DFT results

[r2SCAN meta-GGA] zinc-blende SnSb: crystallographic density Dx = 5.005 g/cm3, mean nearest-neighbor separation = 2.959 Å, lattice constant a = 6.834 Å, minimum pair distance r_min around Sn sites = 2.959 Å [measured: SnSb (phase not stated): density = 6.94 g/cm³]
[DFT (PBEsol)] tetragonal HfO2, (001) in-plane biaxial strain of +1%: calculated bandgap = 4.5 eV [measured: HfO2 (phase not stated): band gap = 6.0 eV (gate dielectric)]
[PET-OMAD-S (machine-learned potential)] magnesium cobalt phosphide MgCo6P4 (P-6m2, no. 187), uniaxial strain ∥ [0001]: +2%: volume = 11 Å^3/atom [measured: unstrained MgCo6P4 (P-6m2): volume = 11.62 Å³/atom (diffraction)]
[DFT (PBEsol)] θ-CuGa2 (P4/mmm), -0.75% biaxial strain in the (001) plane (remark: without LO-TO splitting): maximum zone-center phonon frequency (no LO-TO splitting) = 244 cm⁻¹
[HSEsol] InHF2 (P4/mmm, no. 123): calculated bandgap = 2.3 eV
[r2SCAN meta-GGA] zincochromite (ZnCr2O4) (remark: not the ground state): net magnetization = 0.9 μB per atom
[HSE06 hybrid DFT] tetragonal perovskite PbVO3, antiferromagnetic order between adjacent (100) planes: maximum site-projected spin moment = 0.987 Bohr magnetons
[DFT (PBE)] intermetallic CuFe (P-6m2, no. 187): volume = 12 Å^3/atom
[PET-OMAD-S+D3(BJ) (machine-learned potential)] barium lead zirconium oxide BaPbZr2O6 (Amm2, no. 38), (100) in-plane biaxial strain of -2%: volume = 14 Å^3/atom
[DFT (PBEsol)] Cs2SnGeCl6 (P4/m): formation energy = -1.4 eV atom⁻¹
[rev-vdW-DF2] ZnGeN2 (Pna2_1, no. 33), lattice fixed to that of ZnSiN2: calculated bandgap = 2.3 eV [measured: unstrained ZnGeN2 (Pna21): band gap = 3.3 eV (approximate value)]
[PW91] Cd2SSe (P-4m2): volume = 28 Å^3/atom